Simulation summary

[LDA] Ca3Ag3BiP2 (space group #174): V/N = 20.6 Å³/atom
[r²SCAN-L] GaAl4N2As3 (space group #119), P = 3 GPa: V/N = 16.4 Å³/atom
[HISS+SOC] Pb3Zn5S6Te2 (space group #156): V/N = 26.7 Å³/atom
[HSE06+D3] C26H34N4 (space group #2): V/N = 8.1 Å³/atom; vs experiment: volume 8.30 Å³/atom (173 K, diffraction)
[AM05] AuAlSiSe4 (space group #82): V/N = 23.8 Å³/atom
[r²SCAN+rVV10] Fr2PdH4 (space group #139): V/N = 25.0 Å³/atom
[HSE06] Sc4Co2NiZn (space group #166): V/N = 16.0 Å³/atom
[r2SCAN] Sc4Sb3Se (space group Cmmm): V/N = 24.3 Å³/atom
[rVV10] C8H8Br4 (space group #14), P = 0.5 GPa: V/N = 12.6 Å³/atom; vs experiment: C8H8Br4 (P21/c) at ambient pressure: volume 13.40 Å³/atom (173 K, diffraction)
[MACE-MPA-0+D3(BJ) (machine-learned potential)] gadolinium orthovanadate (space group #141), uniaxially strained by -1.6% along [001]: V/N = 14.0 Å³/atom; vs experiment: unstrained GdVO4 (I41/amd): volume 13.86 Å³/atom (293 K, diffraction)
[PET-OMat-S (machine-learned potential)] PbMn2F6 (space group P-31m): V/N = 16.2 Å³/atom
[PBEsol] Sn4SSe2Te (space group #123): V/N = 27.0 Å³/atom